Simulation summary

Within GGA-PBEsol, MoAg (Cmmm) is found to have a longest distance from Mo to its first shell of neighbours of 3.346 Å. LiBiHf2O6 (Fm-3m) was studied in HSE06@PBE, where its calculated band gap equals 2.46 eV. Within GGA-PBEsol, Hf₃BC₂ (I4/mmm) (at 16 GPa) is found to have a density of states within about 0.2 eV of the Fermi level of 0.253 states/eV per atom. ferroelectric orthorhombic hafnia (+0.75% biaxial strain in the (001) plane) was studied in PET-OMAD-S (machine-learned potential), where its energy relative to the unstrained cell equals 1.785 meV/atom and its mean in-plane stress, positive in tension equals 3.446 GPa. Within GGA-PBEsol, Fe₂CoPd (P4/mmm) (-3.6% biaxial strain in the (001) plane) is found to have a density of states within about 0.2 eV of the Fermi level of 0.929 states/eV per atom, a mean Fermi velocity of 2.993 10⁵ m/s, a spin polarisation near the Fermi level of -62.61 % and a largest spin moment on one atom of 2.805 μB. Within GGA-PBE, MgFeO₂ (R3̄m) (+2% uniaxial strain along [1-100]) is found to have a lattice constant a of 3.030 Å, a lattice constant c of 15.10 Å, a density of 4.714 g/cm³, a mean distance to the nearest neighbour of 2.118 Å, a shortest distance from Mg to its first shell of neighbours of 2.097 Å and a longest distance from Mg to its first shell of neighbours of 2.127 Å. KNaNiF₄ (Fmm2) (-1.5% biaxial strain in the (001) plane) was studied in r²SCAN (remark: doubtful), where its calculated band gap equals 3.48 eV. Within SevenNet-l3i5 (machine-learned potential), Sc6GaN7 (Immm) is found to have a volume of 11.3 Å³ per atom. Within r²SCAN, Fe6TeSe5 (R3) (at 8 GPa) is found to have a net magnetic moment of 0.00 μB per atom. Within vdW-DF2, CaF2-type cobalt disilicide (+0.8% biaxial strain in the (001) plane) (remark: without LO-TO splitting) is found to have a highest zone-center phonon frequency of 301 cm⁻¹. NbMo₃S₄Se₄ (P3m1) (+1.5% biaxial strain in the (0001) plane) was studied in GFN1-xTB (tight binding) (remark: doubtful: it relaxed to a cell whose proportions differ from the given one's by over 8%), where its density of states within about 0.4 eV of the Fermi level equals 0.293 states/eV per atom, its energy relative to the unstrained cell equals 4.096 meV/atom and its mean in-plane stress, positive in tension equals 2.219 GPa. Within LAK, Sc₄Ir₂InAl (Pmmm) is found to have a density of states within about 0.2 eV of the Fermi level of 0.462 states/eV per atom. Within GGA-PBEsol, Cd7ZnTe8 (P3m1) is found to have a density of 5.813 g/cm³, a mean distance to the nearest neighbour of 2.776 Å, a lattice constant a of 4.545 Å, a lattice constant c of 29.91 Å and a mean distance from the Te site to its 4 nearest neighbours of 2.791 Å. Within PET-OMat-S (machine-learned potential), LiF (Fm-3m) (-0.8% uniaxial strain along [001]) is found to have a volume of 8.3 Å³ per atom. When unstrained LiF (Fm-3m) is measured, the volume is 8.17 Å³/atom (diffraction). RbGaO2 (Fd-3m) (at 5 GPa) was studied in GGA-PBEsol, where its volume equals 17.3 Å³ per atom. Ag₂PbHfO₄ (P3̄m1) was studied in r²SCAN, where its volume equals 16.2 Å³ per atom. Within GGA-PBEsol, cadmium diphosphide (I4₁22) (+4.5% shear strain between [110] and [001]) is found to have a calculated band gap of 0.68 eV. When unstrained CdP2 (phase not stated) is measured, the band gap is 2.02 eV. Within GGA-PBEsol, MnFePtNi (Pmmm) (+1.6% biaxial strain in the (010) plane) is found to have a density of states within about 0.2 eV of the Fermi level of 1.079 states/eV per atom, a mean Fermi velocity of 2.926 10⁵ m/s, a spin polarisation near the Fermi level of -43.02 % and a largest spin moment on one atom of 3.312 μB. HfSTe (P3m1) (-1% uniaxial strain along [11-20]) was studied in AM05, where its density of states within about 0.2 eV of the Fermi level equals 0.241 states/eV per atom and its mean Fermi velocity equals 4.106 10⁵ m/s. Within GGA-PBEsol, ZrVCl₆ (Fm3̄m) (remark: not the ground state) is found to have a volume of 28.7 Å³ per atom. Al₃NAs₂ (Imm2) was studied in SevenNet-0 (machine-learned potential), where its volume equals 18.2 Å³ per atom. Ga3Al4PAs6 (Cm) was studied in GGA-PBE, where its lattice constant a equals 13.38 Å, its lattice constant b equals 4.036 Å, its lattice constant c equals 12.10 Å, its density equals 4.077 g/cm³, its mean distance to the nearest neighbour equals 2.455 Å and its β of the conventional cell equals 95.74 °. Within LDA, a 2D sheet of IrAsI (+3% biaxial strain in its plane) is found to have a mean distance to the nearest neighbour of 2.550 Å, a height between the outermost atoms of 2.642 Å, a shortest distance from As to its first shell of neighbours of 2.439 Å and a longest distance from As to its first shell of neighbours of 2.439 Å. Within GGA-PBE, Hf₂ZrNbN₄ (Cmmm) (-4.5% uniaxial strain along [001], other dimensions held) is found to have a calculated band gap of 0.00 eV.